Simulation summary

ordered Hf0.75Zr0.25O2 in Amm2, #38
functional: DFT-PBEsol
theoretical max. energy gap near E_F: 4.317 eV
theoretical E_gap (HOMO-LUMO): 4.317 eV

C15 Fe2Hf in Fd-3m, #227, Pt_Fe, 1 in every 16 substituted
functional: DFT-PBE
lattice constant a: 7.031 Å
average distance from the impurity site to the 6 nearest atoms: 2.566 Å
ΔV_atom/V_atom: 1.674 %

Hf4CN3 in Pm-3m, #221, H_i (q = 0), 32-atom cell, μ_i = μ_i(pure element)
functional: revTPSS
remark: doubtful: it includes the strain energy of another functional's geometry
defect formation enthalpy ΔH_f: 1.66 eV

B2 MnNi, Pt_Ni, 1 in every 16 substituted
functional: PET-OMat-S (machine-learned potential)
ΔE_sub: -0.52 eV

orthorhombic NbKO3, V_Nb (q = 0), supercell size: 30 atoms
functional: DFT-PBE
total spin moment per cell: 1 Bohr magnetons
maximum spin magnetic moment on a single atom: 0.340 Bohr magnetons

hexagonal Na3Sb in P6_3/mmc, #194, (0001)-oriented surface, film 14.2 angstroms in thickness
functional: DFT-PBEsol
average distance from each atom to its closest neighbor: 3.092 Å
slab thickness between the outermost nuclei: 12.40 Å
shortest interatomic distance: 3.064 Å

MnS in R-3m, Cl substituting for S, 1 in 14
functional: DFT-PBEsol
remark: doubtful
total spin moment per cell: 0.001 Bohr magnetons
maximum spin magnetic moment on a single atom: 3.852 Bohr magnetons

PtFe, (110) film, ~8 Å thick, outermost Fe replaced by Mo
functional: DFT-PBEsol
remark: doubtful
average distance from each atom to its closest neighbor: 2.596 Å
z_max − z_min of the atomic positions: 5.731 Å
substituent–host nearest-neighbor distance in the film: 2.609 Å

quartz-type GeO2, (0001)-oriented surface, film 9.4 angstroms in thickness
functional: DFT (LDA)
average distance from each atom to its closest neighbor: 1.749 Å
slab thickness between the outermost nuclei: 7.319 Å
shortest interatomic distance: 1.730 Å

MnP-type PdSi in Pnma
functional: SevenNet-l3i5 (machine-learned potential)
mean atomic volume: 15.1 Å³/atom
measured: volume = 14.65 Å³/atom (diffraction)

rhombohedral Bi, (0001)-oriented surface, film 15.5 angstroms in thickness
functional: DFT-PBEsol
average DOS within approximately ±0.2 eV of the Fermi level: 0.137 states/eV per atom

Al2GaSb3 in Cm, #8, (010)-oriented surface, film 19.6 angstroms in thickness
functional: DFT-PBEsol
ionization energy: 4.72 eV